Simulation summary

At the DFT-LDA level, an In2Al2PAs3(010) slab (Cm, monoclinic) (10.3 Å film) shows an electron affinity of 4.42 eV.

At the GGA-PBE level, a Fe2SeTe(11-20) slab (P-6m2, hexagonal) (8.0 Å film) shows a work function of 4.96 eV.

According to DFT-LDA, Bi4Sb4SeSTe10 (P1, triclinic) has a formation energy of -0.17 eV per atom.

At the DFT-LDA level, a FeNiB2(010) slab (P2_1/m, monoclinic) (6.0 Å film) (remark: doubtful: it includes the strain energy of another functional's geometry) shows a surface energy of 3.56 J/m².

At the RPBE level, a neutral V_Rb center in RbNbO3 (P4mm, tetragonal) (30-atom cell, from the pure elements) (remark: doubtful: it includes the strain energy of another functional's geometry) shows a formation energy of 3.56 eV.

At the optB88-vdW level, Li9Bi2Sb (Immm) (remark: doubtful: it includes the strain energy of another functional's geometry) shows a formation energy of -0.62 eV per atom.

According to GGA-PBE, a rock-salt SnSe(001) slab (Fm-3m, cubic) (6.0 Å film) has an ionization energy of 4.25 eV. When SnSe (orthorhombic (GeS-type, Pnma)) is measured, the ionisation energy is 4.92 eV ((100) face, XPS secondary cut-off).

At the PET-OMat-S+D3(BJ) (machine-learned potential) level, CsYCdTe3 (Cmcm, orthorhombic) shows a formation energy of -1.08 eV per atom.